Calculated properties

Bi2CuRuO6 [R3, rhombohedral] / DFT (LDA) (remark: not the ground state; doubtful) / volume: 11.9 Å³ per atom
La6Al2O [Fm-3m], +0.75% uniaxial strain along [110] / HISS / volume: 29.6 Å³ per atom
CdNa2SbH [P4/mmm, tetragonal] / DFT (r2SCAN) / volume: 19.6 Å³ per atom
GaSr2O4 [I4/mmm, tetragonal] / DFT (PBEsol) / volume: 13.4 Å³ per atom
HgAu2GeS2Te2 [C2, monoclinic] / MACE-MPA-0 (machine-learned potential) (remark: doubtful: it relaxed to a cell whose proportions differ from the given one's by over 8%) / volume: 29.7 Å³ per atom
GaIr2Y2 [Immm, orthorhombic] / DFT (r2SCAN) / volume: 20.1 Å³ per atom
theta-Al2O3 [C2/m, monoclinic], at a pressure of 1.5 GPa / PET-OMAD-S (machine-learned potential) / volume: 9.4 Å³ per atom [experiment: Al2O3 (C2/m) at ambient pressure: volume 9.37 Å³/atom (diffraction)]
Hg5S2SeTe2 [R3m] / DFT (PBEsol) / volume: 29.6 Å³ per atom
Al3PAs2 [P3m1, trigonal], uniaxial [1-100] strain of +2% / PET-OMAD-S (machine-learned potential) / volume: 22.2 Å³ per atom
ZrCoZn [Cmcm] / DFT (LDA) / volume: 14.5 Å³ per atom
diamond-cubic Ge [Fd-3m], at 3 GPa / PET-OMAD-S (machine-learned potential) / volume: 21.9 Å³ per atom [experiment: Ge (Fd-3m) at ambient pressure: volume 22.64 Å³/atom (298 K, diffraction)]
Mn3HgSTe3 [C2, monoclinic] / MACE-MPA-0 (machine-learned potential) / volume: 31.3 Å³ per atom
Si5C2Ge2Sn [R3m, rhombohedral] / DFT (r2SCAN) / volume: 17.5 Å³ per atom
GeSnSe2 [P4/mmm, tetragonal] / DFT (PBEsol) / volume: 24.0 Å³ per atom
Rb3TeF [Pm-3m, cubic] / DFT (r2SCAN) / volume: 33.7 Å³ per atom
HgHf2I2Br2 [C2/m, monoclinic] / hybrid DFT (HSE06) (remark: doubtful: it relaxed to a cell whose proportions differ from the given one's by over 8%) / volume: 35.8 Å³ per atom
Na2TeO4 [I-42m, tetragonal] / DFT (PBEsol) / volume: 19.4 Å³ per atom [experiment: Na2TeO4 (Pbcn): volume 13.22 Å³/atom (diffraction)]
Ni4Pd [I4/m, tetragonal] / DFT (r2SCAN) / volume: 11.5 Å³ per atom
Cu2O [Pn-3m], at 8 GPa / HISS / volume: 12.3 Å³ per atom [experiment: Cu2O (Pn-3m) at ambient pressure: volume 12.96 Å³/atom (diffraction)]
TiAl3-type Pd3V, (001) biaxial strain, ε = -1% / DFT (PBEsol) / volume: 13.9 Å³ per atom [experiment: unstrained Pd3V (I4/mmm): volume 14.34 Å³/atom (diffraction)]
GaAt3 [C2/m, monoclinic] / rVV10 / volume: 39.7 Å³ per atom
NiPtTe10 [C2/m] / SOGGA / volume: 26.8 Å³ per atom
Ti2Zn [P63/mmc] / DFT (PBEsol) / volume: 15.5 Å³ per atom
MgSrZnN2 [I4mm] / DFT (PBEsol) / volume: 16.0 Å³ per atom